Computed values

Ga₂PAs in P4̄m2 by DFT (PBE) -> atomic volume 22.6 Å³/atom
TaSi₃C₂Ge₂ in Pm, +1.6% uniaxial strain along [100] by PET-OMat-S (machine-learned potential) -> atomic volume 14.7 Å³/atom
CuPSe₂ in R3m by SevenNet-0 (machine-learned potential) -> atomic volume 22.8 Å³/atom
ZrSiC2 in P3m1 by PET-OMat-S (machine-learned potential) -> atomic volume 13.5 Å³/atom
InGaSb₂ in P3m1, +1% biaxial strain in the (0001) plane by DFT (PBEsol) -> atomic volume 32.1 Å³/atom
Li₃Ag₃Sn₂ in R3m by CHGNet 0.3.0 (machine-learned potential) -> atomic volume 18.4 Å³/atom
SnGeSeTe in Pmn2₁, +1.5% biaxial strain in the (010) plane by rev-vdW-DF2 -> atomic volume 28.4 Å³/atom
Ga5AlP5As in Cm, -0.5% biaxial strain in the (001) plane by MACE-MPA-0 (machine-learned potential) -> atomic volume 21.1 Å³/atom
SnGeSi in Pmm2, +0.75% uniaxial strain along [001] by SCAN -> atomic volume 25.6 Å³/atom
InAlBi2 in R3m by PBE+D3 -> atomic volume 36.0 Å³/atom
ZrHfO4 in P21/m, at 6 GPa by DFT (PBEsol) -> atomic volume 10.7 Å³/atom
CoAg₂Cu in Ama2 by SevenNet-l3i5 (machine-learned potential) -> atomic volume 14.9 Å³/atom
BaB₂S₄ in Cc, +1.2% biaxial strain in the (100) plane by DFT (PBEsol) -> atomic volume 21.0 Å³/atom; vs measured: unstrained BaB2S4 (Cc): volume 20.99 Å³/atom (diffraction)
Mg₄GeSiO₈ in P3m1 by PBEsol+D3(BJ) -> atomic volume 10.5 Å³/atom
SrYGaO4 in I4mm, at 16 GPa by DFT (PBE) -> atomic volume 11.8 Å³/atom
WS₂ in Fd3̄m by DFT (PBE) -> atomic volume 17.8 Å³/atom; vs measured: WS2 (R3m): volume 17.74 Å³/atom (diffraction)
Hf₅N₅O₂ in C2/m, -0.5% uniaxial strain along [010] by MACE-MPA-0 (machine-learned potential) -> atomic volume 11.6 Å³/atom
Al₂SeS in R3m, at 1.5 GPa by r2SCAN+rVV10 -> atomic volume 22.3 Å³/atom
RbAgFeO₂ in Cccm by PBE+U -> atomic volume 17.9 Å³/atom
CuAuO₂ in R3̄m, at 8 GPa by DFT (PBE) -> atomic volume 11.6 Å³/atom
Sc₂AlAs₃ in P6̄m2 by DFT (PBEsol) -> atomic volume 19.7 Å³/atom
In₅GaNAs₅ in P3m1 by GFN1-xTB (tight binding) -> atomic volume 25.4 Å³/atom
sinoite (Si₂N₂O), +1% uniaxial strain along [100] by PET-OMat-S (machine-learned potential) -> atomic volume 12.2 Å³/atom; vs measured: unstrained Si2N2O (Cmc21): volume 11.82 Å³/atom (diffraction)
L12 AuCu₃ in Pm3̄m by EAM (force field) -> atomic volume 13.0 Å³/atom; vs measured: volume 13.08 Å³/atom (diffraction)
oP10-FeB₄ by revTPSS -> atomic volume 7.0 Å³/atom; vs measured: volume 7.28 Å³/atom (diffraction)
Mg₃Cd₃Zn₂O₈ in Pmm2 by r2SCAN meta-GGA -> atomic volume 10.9 Å³/atom
Si by DFT (PBE) -> atomic volume 20.4 Å³/atom; vs measured: volume 20.02 Å³/atom (300 K, diffraction)
TiRuIrAl in P4mm, +1.2% biaxial strain in the (110) plane by r2SCAN meta-GGA -> atomic volume 14.3 Å³/atom
Al₂SbBi in P4̄m2 by DFT-LDA -> atomic volume 29.7 Å³/atom
Sn₄GeSeTe₄ in R3m, at 1.5 GPa by PET-OMat-S (machine-learned potential) -> atomic volume 29.8 Å³/atom
MoRu in P4/mmm by DFT (PBE) -> atomic volume 14.8 Å³/atom
Hf₃Nb₃C₄ in P3m1, at 2.5 GPa by r2SCAN meta-GGA -> atomic volume 14.1 Å³/atom